formula & symmetry & system & method & remark & result & experiment \\
\hline
triclinic As$_{14}$Au$_2$Te$_{19}$ & P1 & far pair & MS1 & doubtful: it includes the strain energy of another functional's geometry & pair interaction energy (negative = attractive) -0.554 eV & - \\
Cs2AuH5 & I4mm & (100) surface, 6.2 Å film & r2SCAN & - & γ$_{surf}$ 0.15 J m⁻² & - \\
CaCl2-type platinum dioxide & - & gallium incorporated on the platinum sublattice (GaPt), 1 in 8 & HSE06 & - & calculated largest energy gap near the Fermi level 1.376 eV; calculated gap between the highest occupied and lowest unoccupied levels 0.000 eV; total spin magnetic moment of the cell 1 μB; highest spin moment of any atom 0.082 μB & PtO2 (P-3m1): band gap 1.3 eV (film, optical) \\
TiTaNb & I4mm & - & PBEsol+DMFT & - & largest long-lived d-shell local moment in the paramagnetic state 0.263 μB; maximum short-time (τ = 0) d-shell moment 1.753 μB; quasi-particle mass in units of the bare band mass 1.131 & - \\
rhombohedral lanthanum gold sulfide LaAuS$_2$ (10$\bar{1}$0) surface & R$\bar{3}$m & 7.7 Å film & HSE06 & - & calculated electronic band gap 0.70 eV & - \\
tetragonal La-Zn-In compound La$_2$ZnIn (110) surface & P4/mmm & 5.3 Å film & r2SCAN & doubtful: the cells may differ in a second way, such as a distortion that only some of them made, so their differences needn't come from the stated change & γ$_{surf}$ 0.85 J m⁻² & - \\
monoclinic Y$_4$PtSe$_2$S & P2/m & hafnium incorporated on the yttrium sublattice (HfY) (next to 2 Pt, 1 S and 3 Se), 1 in 16 & PBEsol & - & substitutional energy 1.28 eV & - \\
Hf3Cu4Si2 & P-62m & (10-10) surface, 21.6 Å film & HSE06 & - & calculated electronic band gap 0.00 eV & - \\
Ti8V4Pd3Au & Cm & - & PET-OMAD-S (machine-learned potential) & - & transverse wave speed c$_T$ in a polycrystalline solid 3.119 km s⁻¹; elastic-constant Debye temperature T$_D$ 421.3 K & - \\
tetragonal calcium ruthenium iron silicide CaRuFeSi$_2$ & I$\bar{4}$m2 & neutral vacancy on the ruthenium sublattice (VRu), 25-atom cell & LDA & - & spin polarization near the Fermi level -15.64 %; total spin magnetic moment of the cell 2.017 μB; highest spin moment of any atom 0.987 μB & - \\
trigonal mercury tin sulfide HgSnS (11$\bar{2}$0) surface & P3m1 & 9.9 Å film & PBEsol & - & calculated electronic band gap 0.34 eV & - \\
Rh-In compound RhIn$_2$ & - & slab model of the (10$\bar{1}$0) surface, about 13 Å thick, with Al for the outermost In & HSE06 & - & calculated electronic band gap 0.00 eV & - \\
In3Ga2AlAs6 & C2 & - & r2SCAN & - & unit-cell edge length a 13.21 Å; b 5.869 Å; c-axis length 8.342 Å; conventional unit cell angle β 108.8 degrees & - \\
rhombohedral hafnium titanium vanadium nitride Hf$_3$TiVN$_5$ & R3m & - & r2SCAN & - & unit-cell edge length a 3.125 Å; c-axis length 37.68 Å & - \\
monoclinic indium telluride In$_2$Te (110) surface & C2/m & 12.4 Å film & PBEsol & - & DOS near E$_F$ (about ±0.2 eV) 0.361 states/eV per atom & - \\
Y2Hf2N3 & C2/m & (010) surface, 8.4 Å film & HSE06 & - & work function 2.92 eV & - \\
ZnV2O4 & I41/amd & Bi substituting for V, 1 in 8 & HSE06 & - & DOS near E$_F$ (about ±0.4 eV) 0.001 states/eV per atom; total spin magnetic moment of the cell 2 μB; highest spin moment of any atom 1.632 μB & - \\
Sr2Zn3Al & P-6m2 & - & PET-MAD-S 1.6 (machine-learned potential) & - & formation energy per atom -0.25 eV atom⁻¹ & - \\
orthorhombic CaY$_2$Au$_2$ZnIn$_3$ & Imm2 & - & PET-MAD-S 1.6 (machine-learned potential) & - & shear modulus (VRH average) 26.59 GPa; Hill Young's modulus E$_H$ 70.62 GPa; maximum phonon frequency at Γ (simulation cell) 192.7 cm-1; isotropic Poisson ratio (VRH) 0.328; polycrystalline longitudinal elastic wave velocity v$_l$ 3.542 km s⁻¹; transverse wave speed c$_T$ in a polycrystalline solid 1.792 km s⁻¹ & - \\
monoclinic lanthanum lutetium tantalum oxide LaLuTa$_2$O$_8$ & P2 & hafnium incorporated on the tantalum sublattice (HfTa) (site 2 of 2), 1 in 4 & r2SCAN & - & total spin magnetic moment of the cell 1 μB; highest spin moment of any atom 0.322 μB & - \\
cubic Ti-Ta-Nb-Ir compound TiTaNbIr (110) surface & F$\bar{4}$3m & 8.9 Å film & r2SCAN & - & DOS near E$_F$ (about ±0.2 eV) 0.969 states/eV per atom & - \\
tetragonal iron silicide Fe$_5$Si (101) surface & P4/mmm & 10.6 Å film & PBEsol & - & γ$_{surf}$ 2.86 J m⁻² & - \\
Hf2Cu2GeSiBiSb & I2_12_12_1, No. 24 & - & HSE06 & doubtful: it includes the strain energy of another functional's geometry & formation energy per atom -0.29 eV atom⁻¹ & - \\
orthorhombic Cr-Rh-Pt compound Cr$_6$Rh$_5$Pt (001) surface & Immm & 5.6 Å film & LDA & doubtful & DOS near E$_F$ (about ±0.2 eV) 1.610 states/eV per atom; spin polarization near the Fermi level 0.68 % & - \\